tetragonal BaO₂, sheared by +3.6% between the [001] and [110] axes by DFT-PBEsol → computed smallest direct gap 2.068 eV
tetragonal MgZnS₂ (space group I4̄2d) by OFR2 → volume per atom 20.8 Å³/atom
orthorhombic BaAu₂SiSe₄ (space group I222) by hybrid DFT (HSE06) → computed smallest direct gap 1.783 eV
orthorhombic La₂Y₂O₄TeSe (space group Amm2), under biaxial strain of +1% in the (001) plane by DFT-PBEsol → static ε_r 30.1
monoclinic In₂Al₂N₃As (space group Cm) by DFT (r2SCAN) → formation energy -0.50 eV atom⁻¹
TiO₂(B) by PET-OMAD-S (machine-learned potential) → K_0 186 GPa; vs experimental value: TiO2 (rutile, P42/mnm): bulk modulus 217.1 GPa (adiabatic)
triclinic CdZnSi₂Sb₃P (space group P1) by hybrid DFT (HSE06) → formation energy -0.06 eV atom⁻¹
zinc-blende ZnSe by DFT (r2SCAN) → a-axis lattice constant 5.665 angstrom, calculated density 5.275 g/cm3, mean NN distance 2.453 angstrom, shortest bond length from Zn to its first coordination sphere 2.453 angstrom, longest Zn–neighbour distance in the first coordination sphere 2.453 angstrom; vs experimental value: a = 5.668 Å (300 K), density 5.26 g/cm³ (300 K)
rhombohedral Cd₂NH (space group R3̄m) by vdW-DF3-opt1 → volume per atom 13.4 Å³/atom
defect chalcopyrite CdIn₂Te₄, external pressure of 2 GPa by DFT-PBEsol → wavenumber of the lowest-lying optical phonon at the Brillouin zone centre (negative if imaginary) 43.57 1/cm, direction-averaged lattice contribution to the thermal conductivity at 300 K 2.060 W/(m K), lattice thermal conductivity κ_⊥ (normal to c) at 300 K 2.100 W/(m K), lattice thermal conductivity parallel to c (300 K) 1.978 W/(m K), average lattice thermal conductivity of the isotopically pure crystal at 300 K 2.083 W/(m K); vs experimental value: CdIn2Te4 (I-4) at ambient pressure: thermal conductivity 1.2 W/(m K) (300 K)
Ba3OS2 (space group P-3m1) by MS0 → volume per atom 28.7 Å³/atom
trigonal NaLiTa₂S₄ (space group P3̄m1), under biaxial strain of -1% in the (0001) plane by hybrid DFT (HSE06) (remark: without LO-TO splitting) → highest phonon wavenumber at q = 0 (without LO–TO splitting) 438 1/cm